Simulation summary

When V substituting for Mo in Tl2MoO4 in C2 (1 in 4) is calculated with HISS, the calculated max. energy gap near E$_F$ is 2.108 eV, the calculated gap between the highest occupied and lowest unoccupied levels is 1.413 eV, the net spin magnetic moment per cell is 1 μB and the largest on-site spin moment is 0.266 μB. We ran HSE06 hybrid DFT on B8 MgTe and found that its calculated max. energy gap near E$_F$ is 1.425 eV and its calculated gap between the highest occupied and lowest unoccupied levels is 1.425 eV. Experimentally, MgTe (phase not stated) has a band gap of 3.6 eV. We ran HSE06 hybrid DFT on a lanthanum-on-calcium substitution in Ba$_2$CaSeO$_6$ in Fm-3m (1 in 4) and found that its calculated max. energy gap near E$_F$ is 2.807 eV and its calculated gap between the highest occupied and lowest unoccupied levels is 0.000 eV. When a neutral Se vacancy (site 2 of 3) in Ga4Se3Te3 in Cm (30-atom cell) is calculated with MS1, the calculated max. energy gap near E$_F$ is 1.146 eV and the calculated gap between the highest occupied and lowest unoccupied levels is 1.146 eV. We ran TM on CsCaI3 in R-3c and found that its calculated max. energy gap near E$_F$ is 3.998 eV and its calculated gap between the highest occupied and lowest unoccupied levels is 3.998 eV. We ran HSE06 hybrid DFT on a palladium-on-copper substitution in stannite Cu$_2$CdGeTe$_4$ (1 in 8) and found that its calculated max. energy gap near E$_F$ is 0.355 eV and its calculated gap between the highest occupied and lowest unoccupied levels is 0.000 eV. We ran r2SCAN meta-GGA on Ga6P4AsSb in Pm and found that its calculated max. energy gap near E$_F$ is 0.738 eV and its calculated gap between the highest occupied and lowest unoccupied levels is 0.738 eV. We ran r²SCAN+rVV10 on ordered In$_{0.5}$Ga$_{0.5}$S$_{0.125}$Se$_{0.875}$ in Cm and found that its calculated max. energy gap near E$_F$ is 0.771 eV and its calculated gap between the highest occupied and lowest unoccupied levels is 0.771 eV. We ran r²SCAN50 on a silicon-on-nitrogen substitution (6-fold site) in BaHfN$_2$ in P4/nmm (1 in 16) and found that its calculated max. energy gap near E$_F$ is 1.205 eV, its calculated gap between the highest occupied and lowest unoccupied levels is 0.000 eV, its net spin magnetic moment per cell is 1 μB and its largest on-site spin moment is 0.411 μB. In experiments on undoped BaHfN2 (P4/nmm), the band gap is 2.17 eV (polycrystal, optical absorption edge). When a neutral vacant titanium site in TiVO$_3$ in R3c (40-atom cell) is calculated with HSE06 hybrid DFT, the calculated max. energy gap near E$_F$ is 0.921 eV, the calculated gap between the highest occupied and lowest unoccupied levels is 0.921 eV, the net spin magnetic moment per cell is 2 μB and the largest on-site spin moment is 2.319 μB. When a mercury-on-antimony substitution (3-fold site) in antimonselite (Sb$_2$Se$_3$) (1 in 16) is calculated with optB88-vdW, the calculated max. energy gap near E$_F$ is 0.784 eV and the calculated gap between the highest occupied and lowest unoccupied levels is 0.000 eV. Experimentally, undoped Sb2Se3 (orthorhombic, Pnma) has a band gap of 1.2 eV (0 K, approximate). When In$_3$GaAl$_2$As$_6$ in Cm is calculated with r²SCANh, the calculated max. energy gap near E$_F$ is 1.302 eV and the calculated gap between the highest occupied and lowest unoccupied levels is 1.302 eV. We ran ωB97X on ordered CsMg$_{0.5}$Cd$_{0.5}$Bi in P-4m2 (remark: doubtful) and found that its calculated max. energy gap near E$_F$ is 4.559 eV and its calculated gap between the highest occupied and lowest unoccupied levels is 4.559 eV. We ran DD-PBE0 on Be$_2$H$_4$BNO$_3$F$_2$ in R3 and found that its calculated max. energy gap near E$_F$ is 10.90 eV and its calculated gap between the highest occupied and lowest unoccupied levels is 10.90 eV. Experiment gives Be2H4BNO3F2 (R32) an optical gap of 8.12 eV (UV absorption edge). We ran r2SCAN meta-GGA on a bismuth-on-titanium substitution (site 2 of 2) in HfTi$_2$SiO$_8$ in Cmm2 (1 in 4) (remark: doubtful) and found that its calculated max. energy gap near E$_F$ is 0.486 eV. When Ga$_4$Al$_2$P$_3$As$_3$ in Pm is calculated with DD-RSH-CAM, the calculated max. energy gap near E$_F$ is 1.944 eV and the calculated gap between the highest occupied and lowest unoccupied levels is 1.944 eV. When neutral oxygen in an interstitial position in Ga$_6$NP$_5$ in C222 (24-atom cell) is calculated with HSE06 hybrid DFT, the calculated max. energy gap near E$_F$ is 1.732 eV and the calculated gap between the highest occupied and lowest unoccupied levels is 1.732 eV. We ran r2SCAN meta-GGA on Nb substituting for Si in SiTe2 in C2/c (1 in 12) and found that its calculated max. energy gap near E$_F$ is 0.326 eV and its calculated gap between the highest occupied and lowest unoccupied levels is 0.326 eV. We ran r2SCAN meta-GGA on a germanium-on-boron substitution (site 2 of 4) in B$_3$P$_2$As in Pmm2 (1 in 12) and found that its calculated max. energy gap near E$_F$ is 0.995 eV and its calculated gap between the highest occupied and lowest unoccupied levels is 0.000 eV. When a neutral S vacancy (next to 1 Hg and 3 Zn) in HgZn2S2Se in R3m (24-atom cell) is calculated with HSE06 hybrid DFT, the calculated max. energy gap near E$_F$ is 1.174 eV and the calculated gap between the highest occupied and lowest unoccupied levels is 1.174 eV. When In$_2$GaSb$_3$ in P2$_1$ is calculated with HSE06 hybrid DFT, the calculated max. energy gap near E$_F$ is 0.321 eV and the calculated gap between the highest occupied and lowest unoccupied levels is 0.321 eV. When In$_8$PoS$_7$Se$_4$ in Cm (close pair) is calculated with HSE06 hybrid DFT, the calculated max. energy gap near E$_F$ is 1.823 eV, the calculated gap between the highest occupied and lowest unoccupied levels is 1.823 eV and the pair association energy (negative favors association) is 0.347 eV. When CaB$_2$O$_4$ in P1 is calculated with DFT (PBEsol), the calculated max. energy gap near E$_F$ is 5.943 eV and the calculated gap between the highest occupied and lowest unoccupied levels is 5.943 eV. We ran HSE06 hybrid DFT on TiGe$_3$O$_8$ in Pmmm and found that its calculated max. energy gap near E$_F$ is 3.131 eV and its calculated gap between the highest occupied and lowest unoccupied levels is 3.131 eV.